Computed values

[DFT-HSE06] monoclinic ZrNb2WC4 in #12: ΔEf = -0.55 eV/atom
[PET-OMat-S (machine-learned potential)] rhombohedral ordered Mg0.25Hg0.5Zn0.25Te in #160: lowest zone-centre optic mode frequency (negative when imaginary) = 18.65 1/cm
[DFT-PBEsol] PbGaBO4 in Pnma: ΔEf = -1.98 eV/atom
[DFT-PBEsol] tetragonal YbMn2Sn2 in #139 (remark: not the ground state): atomic volume = 20.1 A^3/atom
[DFT-HSE06] monoclinic RbAlP in #12: computed minimum direct band gap = 1.668 eV, mh* (harmonic average over directions) = 0.475 m₀
[PET-OMat-S (machine-learned potential)] rhombohedral In2Al5As4Sb3 in #160, -0.75% [0001] uniaxial strain: energy relative to the unstrained structure = 0.476 meV/atom, uniaxial normal stress (compression negative) = -0.708 GPa
[BEEF-vdW] A15 V3Al, +0.5% (001) biaxial strain (remark: doubtful): energy relative to the unstrained structure = -0.520 meV/atom
[MACE-MPA-0 (machine-learned potential)] tetragonal Pb4SnS3Se2 in #139, +2.4% (110) biaxial strain: energy relative to the unstrained structure = 10.43 meV/atom, average in-plane stress (tensile positive) = 2.259 GPa
[DFT-PBEsol] rhombohedral CuInSi2O6 in #146 (remark: doubtful: the gap is so narrow that the bands may be inverted): conduction-band effective mass = 0.36 m₀
[r2SCAN+D3(BJ)] LiSc2BiO6 in R3, R3 order with 12% unlike pairs: conduction-band effective mass = 0.51 m₀
[SevenNet-l3i5 (machine-learned potential)] rhombohedral Ga2Al5Sb7 in #160 (remark: without LO-TO splitting): highest Γ-point phonon frequency = 278 1/cm
[WC] tetragonal NaAgTlPO4 in #82, keeping the KNaTlPO4 lattice: computed energy gap = 2.31 eV
[PET-OMAD-S+D3(BJ) (machine-learned potential)] monoclinic ZrS2Br2 in #12: bulk modulus B0 = 27 GPa
[r2SCAN+D3(BJ)] Hf2S3 in C2/m: atomic volume = 19.4 A^3/atom
[r2SCAN+D3(BJ)] monoclinic C7H3IN4 in #4: atomic volume = 13.1 A^3/atom; vs experiment: volume 13.22 Å³/atom (100 K, diffraction)
[DFT-r2SCAN] monoclinic HfSnPt2S8 in #15: ΔEf = -0.76 eV/atom